Simulation summary

AgAuS<sub>4</sub> [P2/c] by r²SCAN => bulk modulus B 43 GPa
Ti3Sn2S5Se5 [P3m1], at 8 GPa by rVV10 => lowest zone-center optical phonon frequency (negative if imaginary) 24.82 cm^-1
Au<sub>2</sub>BaSe<sub>4</sub>Sn [I222] by HSE06 => cell volume per atom 30.2 Å^3/atom
zinc blende AlN, sheared by +3.38% between the [110] and [001] axes by PBEsol => calculated direct band gap 3.861 eV [expt.: AlN (F-43m): smallest direct gap 5.93 eV (film, spectroscopic ellipsometry)]
Ga<sub>2</sub>SeTe [R-3m], sheared by +4.5% between the [11-20] and [1-100] axes by PBEsol => EPC constant λ 0.868, mean free path of electrons at 300 K 5.082 nm
ZrTiTe4 [P2/m], +1.2% biaxial strain in the (100) plane by r2SCAN+D3(BJ) => a-axis length 6.562 angstrom, lattice constant b 3.933 angstrom, cell length c 6.818 angstrom, mass density 6.130 g/cm3, average nearest-neighbour interatomic distance 2.813 angstrom, shortest Te–neighbor distance in the first coordination shell 2.795 angstrom [expt.: ZrTiTe4 (P2/m): c = 6.55 Å (X-ray diffraction, on the paper's own axes)]
CaIrRuSn<sub>2</sub> [I-4m2] by r²SCAN => enthalpy of formation -0.35 eV/atom
LiNa<sub>2</sub>Rh<sub>3</sub>Sn<sub>3</sub>Zr<sub>3</sub> [Imm2] by SG4 => calculated VBM–CBM gap 1.27 eV
BCV<sub>2</sub> [Amm2] by rVV10 => density of states within about 0.2 eV of the Fermi energy 0.538 states/eV per atom, average band velocity magnitude at E<sub>F</sub> 3.731 10⁵ m/s
AlN<sub>5</sub>Sc<sub>2</sub>Y<sub>2</sub> [R3m] by HSE06 => enthalpy of formation -1.69 eV/atom
ScNb2Mg [P4/mmm] by PET-OMat-S (machine-learned potential) => cell volume per atom 19.7 Å^3/atom
CGeSi<sub>6</sub>Sn<sub>4</sub> [C2], +1.2% biaxial strain parallel to (001) by PBEsol => density of states within about 0.4 eV of the Fermi energy 0.164 states/eV per atom, E<sub>strained</sub> − E<sub>unstrained</sub> 2.338 meV/atom, ⟨σ<sub>∥</sub>⟩ (tension positive) 1.365 GPa
B<sub>4</sub>Ni [R-3m], -2% biaxial strain parallel to (0001) by r²SCAN => cell volume per atom 7.1 Å^3/atom
K2SnSe3 [P-1], -1.5% biaxial strain in the (001) plane by RS-DDH => calculated VBM–CBM gap 3.22 eV
W3Te [Pm-3n] by LDA => bulk modulus B 258 GPa
P<sub>3</sub>Sn [Pmm2] by HSE06 (remark: without LO-TO splitting) => highest Γ-point phonon frequency 397 cm^-1